Simulation summary

DFT-LDA predicts that K3Ag3As2 in R-3m has a volume of 25 Å³/atom. Measurements on K3Ag3As2 (R-3m) find a volume of 27.64 Å³/atom (diffraction).
rVV10 gives hexagonal ZnZr5 in P-62m (remark: doubtful: it includes the strain energy of another functional's geometry) a formation energy of 0.0 eV/atom.